rocksalt zirconium monocarbide by SCAN → G_iso 171 GPa, polycrystalline elastic modulus E 412 GPa, orientation-averaged Poisson's ratio 0.202, second-order elastic constant C11 475 GPa, second-order elastic constant C12 108 GPa, second-order elastic constant C13 108 GPa [experimental value: shear modulus = 173 GPa (298 K), Young's modulus = 407 GPa (cubic, 293 K, polycrystal average from single-crystal data), Poisson's ratio = 0.192, C11 = 472 GPa (cubic, single crystal, 298 K), C12 = 98.7 GPa (single crystal, 298 K, carbon-deficient, ZrC0.89 to ZrC0.94)]
CuNb₃O₈ (space group #14) by B3LYP → theoretical bandgap 2.49 eV [experimental value: band gap = 1.3 eV (300 K)]
rock-salt TiN (space group Fm-3m) by r²SCAN0 (remark: perhaps far from converged in the k-mesh) → G_iso 217 GPa, polycrystalline elastic modulus E 532 GPa, orientation-averaged Poisson's ratio 0.226, second-order elastic constant C11 677 GPa, second-order elastic constant C12 147 GPa, second-order elastic constant C13 147 GPa [experimental value: shear modulus = 192 GPa (cubic), Young's modulus = 440 GPa, Poisson's ratio = 0.19 (polycrystal, 298 K), C11 = 625 GPa (cubic), C12 = 171 GPa (cubic)]
LiInS2 (space group Pna21) by hybrid DFT (HSE06) → theoretical min. direct gap 3.34 eV [experimental value: band gap = 3.57 eV (orthorhombic, direct)]
titanium aluminium carbide 312 MAX phase by r²SCAN+D3 → G_iso 144 GPa, polycrystalline elastic modulus E 338 GPa, orientation-averaged Poisson's ratio 0.177, second-order elastic constant C11 391 GPa, second-order elastic constant C12 82.2 GPa, second-order elastic constant C13 74.9 GPa [experimental value: shear modulus = 124 GPa, Young's modulus = 297 GPa, Poisson's ratio = 0.2 (295 K, pulse-echo ultrasound)]
danburite (B₂CaO₈Si₂) by DFT (r2SCAN) → ion-clamped dielectric constant 2.70
LiAlO2 (space group P41212) by r²SCAN0 → theoretical min. direct gap 7.83 eV
MnNb2O6 (space group Pbcn) by r²SCAN+D3 (remark: D3 may have made this false) → formation enthalpy -2.78 eV per atom
NaCl-type barium sulphide, on the r2SCAN+D4 structure by DFT (r2SCAN) → ion-clamped dielectric constant 4.40 [experimental value: electronic permittivity = 4.5 (rock-salt)]
molybdenum(II) iodide (space group #64) by vdW-DF3-opt2 → magnetization M 0.00 μB per atom
tetragonal pentavanadium trisilicide by DFT (PBEsol) → cell volume per atom 12.7 Å3/atom [experimental value: volume = 13.21 Å³/atom (diffraction)]
CsCl-type thallous bromide (space group #221) by r²SCAN+D4 → total (electronic + ionic) dielectric constant 54.3 [experimental value: static permittivity = 30 (298 K, dielectric measurement)]
CeAl2 (space group Fd-3m) by vdW-DF2 → cell volume per atom 22.3 Å3/atom [experimental value: volume = 21.74 Å³/atom (diffraction)]
hexagonal close-packed terbium metal by AM05 → G_iso 25.0 GPa, polycrystalline elastic modulus E 62.2 GPa, orientation-averaged Poisson's ratio 0.244, second-order elastic constant C11 72.8 GPa, second-order elastic constant C12 21.2 GPa, second-order elastic constant C13 23.1 GPa [experimental value: shear modulus = 22.7 GPa, Young's modulus = 57.5 GPa (low reliability), Poisson's ratio = 0.255 (alpha, hcp), C11 = 69.2 GPa (hexagonal, single crystal, 298 K), C12 = 25 GPa (hexagonal, single crystal, 298 K), C13 = 21.79 GPa (α, close-packed hexagonal, single crystal, 300 K)]
B2 nickel monoaluminide by hybrid DFT (HSE06) → second-order elastic constant C33 234 GPa, second-order elastic constant C44 120 GPa, second-order elastic constant C66 120 GPa [experimental value: C44 = 112.1 GPa (single crystal)]
zircon-type yttrium vanadate by LAK → theoretical bandgap 3.39 eV [experimental value: band gap = 3.8 eV]
Ag5SbS4 (space group Cmc21) by LAK → formation enthalpy -0.27 eV per atom
PrCOB (space group #8) by r²SCANh (remark: 4f levels left out) → theoretical bandgap 5.86 eV
AgI₂O₈V (space group #56), on the r2SCAN structure by HSE06 with spin-orbit coupling → theoretical bandgap 2.67 eV
Ce7Ni3 (space group P63mc) by vdW-DF3-opt2 → magnetization M 0.00 μB per atom
FeB-type YPt (space group Pnma) by PET-OMat (a learned potential that was trained on PBE), at its own relaxed structure and not DFT's → formation enthalpy -1.26 eV per atom [experimental value: formation enthalpy = -208 kJ/mol (powder, direct synthesis calorimetry at 1473 K)]
CuNb₂Se₁₂Tl₃ (space group #14) by DFT (LDA) → lattice constant a 9.334 Å, lattice constant b 12.913 Å, c-axis lattice parameter 16.519 Å, interaxial angle β 117.81 deg
ZrSiS (space group P4/nmm) by vdW-DF3-opt2 → cell volume per atom 16.9 Å3/atom [experimental value: volume = 16.95 Å³/atom (diffraction)]
ErSi (space group Cmcm) by RPBE → lattice constant a 4.266 Å, lattice constant b 10.522 Å, c-axis lattice parameter 3.831 Å [experimental value: a = 4.19, b = 10.35, c = 3.78 Å (diffraction, on the paper's own axes)]
beta-lead(IV) oxide (space group #136) by PBE0 → lattice constant a 4.973 Å, c-axis lattice parameter 3.358 Å [experimental value: a = 4.946, c = 3.379 Å (rutile)]
cadmium telluromolybdate (space group #113) by RPBE (remark: it relaxed far from the starting structure) → lattice constant a 5.400 Å, c-axis lattice parameter 10.704 Å [experimental value: a = 5.284, c = 9.059 Å (diffraction)]
dipotassium tetraborate (space group #2) by DFT (r2SCAN) → cell volume per atom 11.9 Å3/atom [experimental value: volume = 11.92 Å³/atom (diffraction)]
AlB2-type yttrium diboride by rev-vdW-DF2 → lattice constant a 3.286 Å, c-axis lattice parameter 3.850 Å [experimental value: a = 3.29, c = 3.835 Å (diffraction)]
Fe2Mo3O8 (space group P63mc) by LAK → cell volume per atom 11.3 Å3/atom [experimental value: volume = 11.20 Å³/atom (diffraction)]
sodium hydride (space group #225) by hybrid DFT (HSE06) → lattice constant a 4.811 Å [experimental value: a = 4.89 Å (rock salt)]
rutile SnO2 (space group P42/mnm) by PBE0 → theoretical bandgap 3.65 eV [experimental value: band gap = 3.8 eV (rutile, powder, UV-vis-NIR diffuse reflectance)]
PbF2 (space group Fm-3m), on the r2SCAN structure by AFQMC (remark: in a supercell of 6 atoms, carried to the infinite crystal by the RPA) → cell volume per atom 17.0 Å3/atom [experimental value: volume = 17.46 Å³/atom (diffraction)]